DFT results

Ti4BiN2S (P-6m2) by AM05 -> density of states within about 0.4 eV of the Fermi level 0.529 states/eV per atom
Rb2OsF6 (P-3m1), neutral F vacancy, 27-atom cell by hybrid DFT (HSE06) -> density of states within about 0.4 eV of the Fermi level 0.001 states/eV per atom, net spin moment of the cell 7 μB, largest spin moment on one atom 1.728 μB
Ti2TaGe6 (C222), Ga substituting for Ge (next to 5 Ge, 1 Ta and 4 Ti), 1 in 24 by BEEF-vdW -> density of states within about 0.4 eV of the Fermi level 0.386 states/eV per atom
Nb4ZnAlC2 (P-6m2, no. 187), tantalum dopant on a niobium site (site 1 of 2), 1 in 16 by hybrid DFT (HSE06) -> density of states within about 0.4 eV of the Fermi level 0.355 states/eV per atom
Ag5Cu2Al7 (P-6m2, no. 187), mercury dopant on an aluminum site (site 4 of 4), 3.57% Hg by DFT (PBEsol) -> density of states within about 0.4 eV of the Fermi level 0.246 states/eV per atom
D88 Zr5Si3, calcium dopant on a zirconium site (8-fold site), 10% Ca by TASK -> density of states within about 0.4 eV of the Fermi level 0.449 states/eV per atom
Tl2PdCuF6 (I4/mmm, no. 139) by DFT (r2SCAN) -> density of states within about 0.4 eV of the Fermi level 0.302 states/eV per atom
Mg12In3Bi (P4/mmm, no. 123), lead dopant on a magnesium site (site 1 of 5), 1 in 24 by BEEF-vdW -> density of states within about 0.4 eV of the Fermi level 0.391 states/eV per atom
Zr10Mo10BC14 (P1, no. 1) by vdW-DF2 -> density of states within about 0.4 eV of the Fermi level 0.468 states/eV per atom
A15 Mo3Al (Pm-3n), Fe substituting for Mo, 16.7% Fe by DFT (PBEsol) -> density of states within about 0.4 eV of the Fermi level 0.647 states/eV per atom
Ca5In (P4/mmm, no. 123), neutral indium interstitial, 24-atom cell by hybrid DFT (HSE06) -> density of states within about 0.4 eV of the Fermi level 0.707 states/eV per atom
NiAs-type TiSe, vanadium dopant on a titanium site, 1 in 18 by DFT (LDA) -> density of states within about 0.4 eV of the Fermi level 0.748 states/eV per atom
Pd2In3 (P-3m1, no. 164), cadmium dopant on an indium site (6-fold site), 1 in 18 by vdW-DF-cx -> density of states within about 0.4 eV of the Fermi level 0.284 states/eV per atom
Ru2B3 (P6_3/mmc, no. 194), chlorine dopant on a boron site (6-fold site), 1 in 24 by TM -> density of states within about 0.4 eV of the Fermi level 0.363 states/eV per atom
Ag2GeSbS4 (Pmn2_1, no. 31), bismuth dopant on an antimony site, 1 in 4 by r2SCAN+SOC -> density of states within about 0.4 eV of the Fermi level 0.132 states/eV per atom
Pd2AuAl (P4/mmm, no. 123), copper dopant on a palladium site, 1 in 16 by DFT (PBEsol) -> density of states within about 0.4 eV of the Fermi level 0.325 states/eV per atom
Ti5Se4 (I4/m, no. 87), lithium dopant on a titanium site (12-fold site), 10% Li by GAM -> density of states within about 0.4 eV of the Fermi level 0.709 states/eV per atom
Ti2Ru3Ga (P4/mmm, no. 123), neutral titanium vacancy defect, 24-atom cell by r2SCAN+SOC -> density of states within about 0.4 eV of the Fermi level 0.635 states/eV per atom
Heusler MnPd2Sn by DFT (r2SCAN) -> density of states within about 0.4 eV of the Fermi level 0.387 states/eV per atom, spin polarisation near the Fermi level -12.67 %, largest spin moment on one atom 4.300 μB [measured: ordered moment = 4.23 μB (for Mn, magnetic and neutron diffraction study)]
HfMo11Ge4 (C2, no. 5), middle pair by r2SCAN+SOC -> density of states within about 0.4 eV of the Fermi level 0.462 states/eV per atom
MoGaO4 (I41md) by optB88-vdW -> density of states within about 0.4 eV of the Fermi level 0.206 states/eV per atom, spin polarisation near the Fermi level 23.45 %, largest spin moment on one atom 0.665 μB
Au2Cu2SnSb (I4mm, no. 107), neutral tin-on-antimony antisite defect, 30-atom cell by DFT (PBEsol) -> density of states within about 0.4 eV of the Fermi level 0.328 states/eV per atom
V3Cr2 (I4/mmm) by MS1 -> density of states within about 0.4 eV of the Fermi level 1.200 states/eV per atom
TiCu3Al2 (P6_3/mmc, no. 194), indium dopant on an aluminum site, 1 in 12 by r2SCAN+SOC -> density of states within about 0.4 eV of the Fermi level 0.445 states/eV per atom
MgCu2O3 (Pmmn, no. 59), bismuth dopant on a magnesium site, 1 in 8 by DFT (PBEsol) -> density of states within about 0.4 eV of the Fermi level 0.373 states/eV per atom
MgY3Cu8 (Cm, no. 8) by DFT (PBEsol) -> density of states within about 0.4 eV of the Fermi level 0.597 states/eV per atom
Ba2Pd5B4 (C2/m) by hybrid DFT (HSE06) -> density of states within about 0.4 eV of the Fermi level 0.212 states/eV per atom
Ca2AuNi3Ge4 (P-4m2, no. 115), neutral germanium-on-nickel antisite defect (4-fold site), 30-atom cell by DFT (r2SCAN) -> density of states within about 0.4 eV of the Fermi level 0.420 states/eV per atom
Ti5VC3 (Cmmm, no. 65) by r2SCAN+SOC -> density of states within about 0.4 eV of the Fermi level 0.592 states/eV per atom
Ca2Au4Ga3Sn (P-4m2, no. 115) by EV93 -> density of states within about 0.4 eV of the Fermi level 0.401 states/eV per atom
Hf3ZrTiN5 (R3m, no. 160), neutral zirconium vacancy defect, 40-atom cell by OFR2 -> density of states within about 0.4 eV of the Fermi level 0.297 states/eV per atom
Ta2Nb2MoSe10 (R3m, no. 160), neutral selenium vacancy defect (site 2 of 10), 45-atom cell by vdW-DF -> density of states within about 0.4 eV of the Fermi level 0.567 states/eV per atom